Compound & Symmetry & Case & Theory & Remark & Result & experimental value \\
\hline
Pb4V2O4(Se2O5)(SeO3)4 & Fdd2 & - & revPBE & it relaxed far from the starting structure & volume 19.9 Å³ per atom & volume 15.07 Å³/atom (296 K, diffraction) \\
Be2C & Fm-3m & - & OFR2 & - & volume 6.8 Å³ per atom & volume 6.77 Å³/atom (diffraction) \\
diamond (carbon) & - & - & DFT-r2SCAN & - & highest phonon at Γ with LO-TO splitting 1324 cm⁻¹ & zone-centre LO phonon 39.9 THz (diamond, degenerate LO-TO mode) \\
Ruddlesden-Popper Zr$_2$Ba$_3$S$_7$ & P4$_2$/mnm & - & DFT-HSE06 & - & calculated least direct gap 1.69 eV & band gap 1.28 eV (single crystal, 295 K, photoluminescence peak) \\
Heusler InTiNi$_2$ & - & - & B3LYP & - & volume 14.5 Å³ per atom & - \\
A15 V3Ga & Pm-3n & - & AM05 & - & longitudinal speed of sound 5.48 km/s; transverse speed of sound 1.63 km/s; Debye temperature 234 K & Debye temperature 310 K (A15, calorimetric) \\
L12 Pt$_3$Er & - & - & r2SCAN0 & - & lattice constant a 4.044 Å & a = 4.05 Å (ordered Cu3Au type) \\
hexagonal In$_3$Lu$_5$ & P6$_3$/mcm & - & r2SCAN+D4 & - & formation energy -0.45 eV per atom & - \\
NaYbS2 & R-3m & - & optB86b-vdW & - & formation energy -1.68 eV per atom & - \\
K2Mo3O10 & C2/c & - & PBE0 & - & calculated band gap 5.81 eV & - \\
Fe$_4$CaSb$_{12}$ skutterudite & - & - & optB86b-vdW & - & net magnetic moment 0.12 μB per atom & - \\
orthorhombic In$_2$Ba$_2$Se$_5$ & Pbca & - & r2SCANh & - & calculated band gap 2.50 eV & - \\
delafossite CuLaO$_2$ & R-3m & - & r2SCAN+D3 & - & volume 17.9 Å³ per atom & volume 18.10 Å³/atom (diffraction) \\
L12 Cu$_3$Pt & - & - & B3LYP & - & volume 13.5 Å³ per atom & - \\
orthorhombic Sr$_2$Si$_5$N$_8$ & Pmn2$_1$ & - & revTPSS & - & volume 12.2 Å³ per atom & - \\
scheelite-type barium molybdate(VI) & I4$_1$/a & - & revPBE & - & static dielectric constant 12.1 & static permittivity 9.84 (microwave dielectric measurement) \\
hexagonal cadmium monosulfide & - & - & SCAN & - & lattice constant a 4.151 Å; lattice constant c 6.741 Å & a = 4.135, c = 6.749 Å (wurtzite, from (10-10) surface unit mesh, LEED intensity analysis) \\
monoclinic Ta$_2$Rb$_3$AsS$_{11}$ & Cc & - & DFT-PBE & - & formation energy -0.86 eV per atom & - \\
diopside (calcium magnesium disilicate) & C2/c & - & B3LYP & - & formation energy -3.19 eV per atom & formation enthalpy -3210.8 kJ/mol (diopside, 298.15 K) \\
Rb2CuCl4 & Cmce & - & revPBE+D3 & - & bulk modulus 16 GPa & - \\
cattierite (cobalt disulphide) & - & - & vdW-DF3-opt2 & - & volume 13.6 Å³ per atom & volume 14.16 Å³/atom (295 K, diffraction) \\
zero-dimensional perovskite Cs4PbBr6 & R-3c & - & r2SCAN-L & - & volume 43.1 Å³ per atom & volume 42.74 Å³/atom (293 K, diffraction) \\
Pb4Ga4GeS12 & P-421c & on the r2SCAN structure & r2SCAN with independent particles and HSE06's gap, where absorption reaches 1 per μm & by direct transitions alone, 0.12 eV above the indirect gap & calculated optical gap 3.25 eV & band gap 2.35 eV (optical spectrum) \\
AlB2-type niobium diboride & P6/mmm & - & HSEsol & - & formation energy -0.84 eV per atom & formation enthalpy -247 kJ/mol, or -0.854 eV/atom (298 K, oxygen bomb calorimetry) \\